First-principles data

Formula & Symmetry & System & Functional & Remark & Result & expt. \\
\hline
NbMoS4 & P-3m1 & +0.8% biaxial strain in the (0001) plane & r²SCAN+D3(BJ) & doubtful: the average over energy may be far from the value at the Fermi level itself, and can even change the other way & near-Fermi-level density of states (DOS, window half-width ≈ 0.4 eV) 0.344 states/eV per atom & - \\
Föppl-structure dilithium peroxide & - & [11-20] axis strained by +1.6%, remaining dimensions unchanged & HSE06@PBE & - & calculated lowest direct bandgap 4.240 eV & unstrained LiO (P63/mmc): optical gap = 3.0 eV (powder, 295 K, UV/Vis diffuse reflectance) \\
CoPtCu2 & P4mm & - & DFT-PBE & - & magnetic moment 0.47 μB/atom & - \\
As2CO5 & Imm2 & on the lattice of Sb2CO5 & PBE+D3(BJ) & doubtful & near-Fermi-level density of states (DOS, window half-width ≈ 0.2 eV) 0.099 states/eV per atom & - \\
4H-carborundum & - & under biaxial strain of -1.6% in the (0001) plane & DFT-r2SCAN & - & volume per atom 10.0 A^3/atom & unstrained SiC (24-layer polytype, R3m): volume = 10.37 Å³/atom (diffraction) \\
WMo & Cmmm & under biaxial strain of +4.5% in the (010) plane & DFT (LDA) & - & distance from Mo to its farthest first-shell neighbor 2.835 Å; lattice strain perpendicular to the (010) planes -3.813 % & - \\
hcp Nb & P63/mmc & - & DFT-PBE & without LO-TO splitting & highest phonon wavenumber at q = 0 (without LO–TO splitting) 238 1/cm & - \\
InAgO & P4/mmm & - & MACE-MPA-0 (machine-learned potential) & without LO-TO splitting & highest phonon wavenumber at q = 0 (without LO–TO splitting) 248 1/cm & - \\
Hg2ZnS2Se & P3m1 & -1% strain applied along the [1-100] axis & Stillinger-Weber (force field) & - & energy relative to the unstrained structure 0.527 meV atom⁻¹; uniaxial stress (tension positive) -0.681 GPa & - \\
L10 NiFe & P4/mmm & - & DFT-r2SCAN & - & bulk modulus B0 193 GPa & - \\
hexagonal tripotassium antimonide & - & under biaxial strain of -1% in the (0001) plane & DFT-PBEsol & - & unit-cell edge length a 5.960 Å; lattice parameter c 10.71 Å; theoretical density 2.408 g/cm^3; mean nearest-neighbor separation 3.500 Å; shortest Sb–neighbor distance in the first coordination shell 3.441 Å; distance from Sb to its farthest first-shell neighbor 3.883 Å & unstrained K3Sb (P63/mmc): a = 6.037 Å; unstrained K3Sb (hexagonal, P63/mmc): density = 2.35 g/cm³ (calculated density) \\
HfSnS4 & Cmmm & under biaxial strain of -2% in the (001) plane & PET-OMat-S (machine-learned potential) & - & energy relative to the unstrained structure 6.158 meV atom⁻¹; mean in-plane stress (negative in compression) -2.145 GPa & - \\
R-diniobium pentoxide & - & - & PBE0@PBE & - & calculated bandgap energy 4.82 eV & Nb2O5 (orthorhombic T-phase, Pbam): band gap = 3.42 eV (powder, UV-vis spectroscopy) \\
Sc2PBr & P4/mmm & 4 GPa & DFT-PBEsol & without LO-TO splitting & highest phonon wavenumber at q = 0 (without LO–TO splitting) 237 1/cm & - \\
MgSnTa2O8 & Amm2 & under biaxial strain of +1% in the (010) plane & r²SCAN0 & - & calculated bandgap energy 4.78 eV & - \\
In3GaP4 & P-4m2 & under biaxial strain of +0.8% in the (001) plane & DFT-PBE & - & unit-cell edge length a 4.161 Å; lattice parameter c 11.63 Å; theoretical density 4.437 g/cm^3; mean nearest-neighbor separation 2.523 Å; shortest P–neighbor distance in the first coordination shell 2.445 Å; distance from P to its farthest first-shell neighbor 2.574 Å & - \\
gallium monotelluride (GaTe) & - & free-standing 2D crystal, uniaxially strained in-plane by +1%, normal to a shortest lattice vector & PBE+D3(BJ) & - & electron affinity (EA) 3.84 eV & - \\
neodymium oxide fluoride (NdOF) & R-3m & constrained to the GdOF lattice & DFT-PBEsol & - & magnetic moment 1.00 μB/atom & - \\
GeSnSSe3 & - & free-standing 2D crystal & DFT-r2SCAN & doubtful & VBM depth below vacuum 5.96 eV & - \\
CsSnClIBr & P4/mmm & +2.4% strain applied along the [100] axis & DFT-PBE & - & hole eff. mass (directional harmonic avg.) 0.067 mₑ; uniaxial stress (tension positive) 0.803 GPa & - \\
MnCu2P & I41/amd & - & DFT-PBE & - & magnetic moment 0.00 μB/atom & - \\
fergusonite yttrium orthoniobate & - & 5 GPa & HSE06@PBE & - & calculated lowest direct bandgap 5.814 eV & YNbO4 (monoclinic fergusonite, C2/c) at ambient pressure: band gap = 4.55 eV (powder, UV-vis diffuse reflectance) \\
lithium calcium germanate (Li2CaGeO4) & I-42m & under biaxial strain of -1% in the (001) plane & GW (G₀W₀@PBE) & - & calculated bandgap energy 6.77 eV & - \\
CdZnSe2 & P-4m2 & - & DFT-PBE & - & calculated lowest direct bandgap 0.710 eV & CdZnSe2 (alloy, F-43m): band gap = 2.1 eV (experimental value quoted from Adachi's 2009 compilation) \\
Ta2NbPN2 & Pm & - & DFT (LDA) & doubtful: it includes the strain energy of another functional's geometry & formation energy per atom -1.26 eV atom⁻¹ & - \\
C14 ScFe2 & P63/mmc & ferromagnetic & DFT-PBEsol & - & near-Fermi-level density of states (DOS, window half-width ≈ 0.4 eV) 0.950 states/eV per atom; spin polarisation in the vicinity of the Fermi level 2.74 %; largest local magnetic moment (spin contribution) 1.482 μB & - \\
WRh3 & P63/mmc & under biaxial strain of +2% in the (0001) plane & DFT-PBE & doubtful & energy relative to the unstrained structure 16.59 meV atom⁻¹ & - \\
CuPt-ordered GaAlAs2 & R3m & - & DFT-r2SCAN & - & formation energy per atom -0.32 eV atom⁻¹ & - \\
CeRu2Si2 & I4/mmm & - & DFT-PBEsol & - & volume per atom 16.6 A^3/atom & volume = 17.15 Å³/atom (diffraction) \\
K2VW5O18 & Cmmm & - & PBE+U & - & magnetic moment 0.04 μB/atom & - \\
Fe2CoPt3Ni2 & Pmm2 & +1.5% biaxial strain in the (001) plane, other dimensions held & DFT-PBEsol & - & mean nearest-neighbor separation 2.603 Å; shortest Pt–neighbor distance in the first coordination shell 2.589 Å; distance from Pt to its farthest first-shell neighbor 2.665 Å & - \\
brannerite-type zinc metavanadate & - & - & B3LYP & - & calculated bandgap energy 3.92 eV & band gap = 2.09 eV (powder, diffuse reflectance) \\